{"compound": "Cd3Pr", "space_group": "R-3m", "system": "-1% biaxial strain in the (0001) plane", "method": "GGA-PBE", "a [Å]": 5.157, "unit-cell parameter c [Å]": 12.89, "mass density [g/cm3]": 8.021, "⟨dNN⟩ [Å]": 3.162, "shortest bond length from Cd to its first coordination sphere [Å]": 3.159, "distance from cadmium to the furthest atom in its first coordination sphere [Å]": 3.244}
{"compound": "CaMnSi", "space_group": "P4/nmm", "method": "GGA-PBE", "a [Å]": 3.941, "unit-cell parameter c [Å]": 7.744, "mass density [g/cm3]": 3.400, "⟨dNN⟩ [Å]": 2.602, "shortest bond length from Mn to its first coordination sphere [Å]": 2.395, "distance from manganese to the furthest atom in its first coordination sphere [Å]": 2.395, "measured": "a = 4.194 Å (300 K, powder X-ray diffraction)"}
{"compound": "SnCdO2", "space_group": "P4mm", "method": "r2SCAN+D3(BJ)", "a [Å]": 3.886, "unit-cell parameter c [Å]": 4.422, "mass density [g/cm3]": 6.543, "⟨dNN⟩ [Å]": 2.185}
{"compound": "GaAl5As6", "space_group": "Cm", "system": "-1% uniaxial strain along [100]", "method": "GGA-PBE", "a [Å]": 14.90, "unit cell dimension b [Å]": 4.061, "unit-cell parameter c [Å]": 9.701, "mass density [g/cm3]": 3.846, "⟨dNN⟩ [Å]": 2.477, "shortest bond length from Ga to its first coordination sphere [Å]": 2.490}
{"compound": "monoclinic NiPdLa4O8", "space_group": "C2/m, No. 12", "system": "at 4.5 GPa", "method": "GGA-PBE", "remark": "not the ground state", "a [Å]": 13.29, "unit cell dimension b [Å]": 3.892, "unit-cell parameter c [Å]": 7.886, "mass density [g/cm3]": 7.082, "⟨dNN⟩ [Å]": 2.117, "shortest bond length from Ni to its first coordination sphere [Å]": 1.927}
{"compound": "trigonal W4S3Se5", "space_group": "P3m1, No. 156", "system": "-3% biaxial strain in the (0001) plane", "method": "PBE+D3(BJ)", "a [Å]": 3.132, "unit-cell parameter c [Å]": 25.31, "mass density [g/cm3]": 9.469, "⟨dNN⟩ [Å]": 2.455, "shortest bond length from W to its first coordination sphere [Å]": 2.396, "distance from tungsten to the furthest atom in its first coordination sphere [Å]": 2.518}
{"compound": "monoclinic Ga2InAlSb4", "space_group": "Pm, No. 6", "method": "GGA-PBE", "a [Å]": 6.314, "unit cell dimension b [Å]": 4.469, "β angle of the conventional unit cell [degrees]": 90.03}
{"compound": "TiNbCo4", "space_group": "F-43m", "method": "GGA-PBEsol", "a [Å]": 6.595, "mass density [g/cm3]": 8.718, "⟨dNN⟩ [Å]": 2.458}